Calculated properties

Q: What does r2SCAN meta-GGA give for WSn₂ (P6₂22, hexagonal) (remark: without LO-TO splitting)?
A: The highest zone-center phonon frequency is 214 cm⁻¹.

Task: estimate the GGA-PBEsol result for Hg2CdSTe2 (Imm2) (remark: without LO-TO splitting).
Answer: highest zone-center phonon frequency 236 cm⁻¹

Q: What does GGA-PBEsol give for MgZnNF (P6̄m2, hexagonal) (remark: without LO-TO splitting)?
A: The highest zone-center phonon frequency is 431 cm⁻¹.

Q: What does r2SCAN meta-GGA give for a sheet of manganese(II) chloride (MnCl₂) (remark: without LO-TO splitting)?
A: The highest zone-center phonon frequency is 288 cm⁻¹.

Q: What does GGA-PBEsol give for Li₂SrGa₂ (I4/mmm, tetragonal) (+3% biaxial strain in the (001) plane, other dimensions held) (remark: without LO-TO splitting)?
A: The highest zone-center phonon frequency is 324 cm⁻¹.

Task: estimate the GGA-PBEsol result for Sc₃BBi (Pm3̄m, cubic) (remark: without LO-TO splitting).
Answer: highest zone-center phonon frequency 517 cm⁻¹

Q: What does GGA-PBE give for fluorite-type nickel disilicide (remark: without LO-TO splitting)?
A: The highest zone-center phonon frequency is 314 cm⁻¹.

Task: estimate the GGA-PBE result for GeSiO₄ (Cmmm, orthorhombic) (+2% uniaxial strain along [100]) (remark: without LO-TO splitting).
Answer: highest zone-center phonon frequency 832 cm⁻¹

Q: What does SevenNet-0 (machine-learned potential) give for Na2AgI3 (P-3m1) (+1.6% biaxial strain in the (0001) plane) (remark: without LO-TO splitting)?
A: The highest zone-center phonon frequency is 151 cm⁻¹.

Q: What does SevenNet-l3i5 (machine-learned potential) give for K3Sb (P63/mmc) (-1% biaxial strain in the (0001) plane) (remark: without LO-TO splitting)?
A: The highest zone-center phonon frequency is 126 cm⁻¹.

Q: What does GGA-PBEsol give for Mg₂ZrSnO₆ (I4/m, tetragonal) (remark: without LO-TO splitting)?
A: The highest zone-center phonon frequency is 881 cm⁻¹.

Task: estimate the GGA-PBEsol result for iridium monosilicide (IrSi) (P2₁3, cubic) (-0.5% uniaxial strain along [001]) (remark: without LO-TO splitting).
Answer: highest zone-center phonon frequency 363 cm⁻¹

Task: estimate the PET-OMat-S (machine-learned potential) result for HfTi₅N₆ (P2/m, monoclinic) (remark: without LO-TO splitting).
Answer: highest zone-center phonon frequency 599 cm⁻¹

Task: estimate the GGA-PBE result for Pb2HfZrO6 (Fm-3m) (remark: without LO-TO splitting).
Answer: highest zone-center phonon frequency 811 cm⁻¹

Task: estimate the PET-OMat-S (machine-learned potential) result for Al2PSb (P-4m2) (+2.4% uniaxial strain along [100], other dimensions held) (remark: without LO-TO splitting).
Answer: highest zone-center phonon frequency 363 cm⁻¹

Q: What does EAM (force field) give for CoCu₂ (P3̄m1, trigonal) (remark: without LO-TO splitting)?
A: The highest zone-center phonon frequency is 255 cm⁻¹.

Task: estimate the SevenNet-l3i5 (machine-learned potential) result for In2Ga3AlSb6 (Cm) (remark: without LO-TO splitting).
Answer: highest zone-center phonon frequency 268 cm⁻¹

Task: estimate the GGA-PBEsol result for NiAs-type niobium monosulfide (+1% biaxial strain in the (0001) plane) (remark: without LO-TO splitting).
Answer: highest zone-center phonon frequency 394 cm⁻¹

Q: What does MACE-MPA-0 (machine-learned potential) give for tetragonal tungsten disilicide (-0.5% biaxial strain in the (100) plane) (remark: without LO-TO splitting)?
A: The highest zone-center phonon frequency is 414 cm⁻¹.
In experiments on WSi2 (I4/mmm), the highest zone-centre phonon is 450 cm⁻¹ (film, Raman scattering).

Task: estimate the DFT-LDA result for a sheet of antimony triiodide (SbI₃) (remark: without LO-TO splitting).
Answer: highest zone-center phonon frequency 186 cm⁻¹

Task: estimate the PET-OMat-S (machine-learned potential) result for TaWS₈ (P422, tetragonal) (remark: without LO-TO splitting).
Answer: highest zone-center phonon frequency 353 cm⁻¹

Task: estimate the GGA-PBEsol result for HInO₂ (Pmn2₁, orthorhombic) (remark: without LO-TO splitting).
Answer: highest zone-center phonon frequency 1843 cm⁻¹

Q: What does PET-OMat-S+D3(BJ) (machine-learned potential) give for AgAuBr₂ (P3m1, trigonal) (remark: without LO-TO splitting)?
A: The highest zone-center phonon frequency is 143 cm⁻¹.

Task: estimate the GGA-PBE result for cubic lead titanate (Pm3̄m, cubic) (at 12 GPa) (remark: without LO-TO splitting).
Answer: highest zone-center phonon frequency 527 cm⁻¹
Measurements on PbTiO3 (tetragonal perovskite, P4mm) at ambient pressure find a highest zone-centre phonon of 626.8 cm⁻¹ (ceramic, 300 K, unpolarised Raman).